GdZnGa in P63/mmc
functional: r²SCAN
bulk modulus B_0: 77 GPa

Th2Pd2Bi in P4/mbm, neutral thorium-site vacancy (VTh), thorium-rich environment
functional: r²SCAN
E_form: 2.46 eV

Sr6Bi3O2 in I4/mmm
functional: r2SCAN+rVV10
calculated bandgap: 0.00 eV

MoHg8As7P8 in P1
functional: r²SCAN
modulus of rigidity (G): 10 GPa
elastic modulus: 25 GPa

Ta4ZnB in P4/mcc, (211) surface plane
functional: GGA-PBEsol
surface energy: 3.03 J m⁻²

Cd2Al2O5 in R3m
functional: an optimally tuned hybrid with spin-orbit coupling
calculated bandgap: 2.74 eV

YSc2O4 in Cmcm, (001) surface plane
functional: r2SCAN+rVV10
work function Φ: 3.70 eV

NiSb7As24Te48 in P1
functional: r2SCAN+rVV10
E_f: -0.01 eV atom⁻¹

Y6GaSe4S in C2/m, (10-1) surface
functional: r2SCAN+rVV10
work function Φ: 2.87 eV

Ba17GaCr12S36 in P1, (1-11) surface
functional: r²SCAN
remark: may be polar
surface energy: 0.59 J m⁻²

In2IrO6 in P321
functional: r²SCAN
crystallographic density D_x: 7.80 g/cc
energy above the convex hull of competing phases: 28 meV/atom
cohesive energy per atom: 4.54 eV atom⁻¹

KMg5Sn2 in Immm
functional: RPBE
E_ads of OH (RPBE): -1.66 eV
Cl adsorption energy (RPBE): -2.07 eV
RPBE adsorption energy difference ΔE_Cl − ΔE_OH: -0.41 eV

Zr2Cu2Si3 in Cmcm
functional: r²SCAN
atomic volume: 15.2 A^3/atom

delafossite AgFeO2 in R-3m, (01-12) surface plane
functional: r2SCAN+U
ionization potential (IP): 5.37 eV

SrCeO3 in R-3
functional: r²SCAN
E_f: -3.40 eV atom⁻¹
expt.: SrCeO3 (Pnma): formation enthalpy = -1687 kJ/mol (298.15 K, solution calorimetry in HCl + KI)

Hf2ZrGaN in Cmcm
functional: r²SCAN
E_f: -1.15 eV atom⁻¹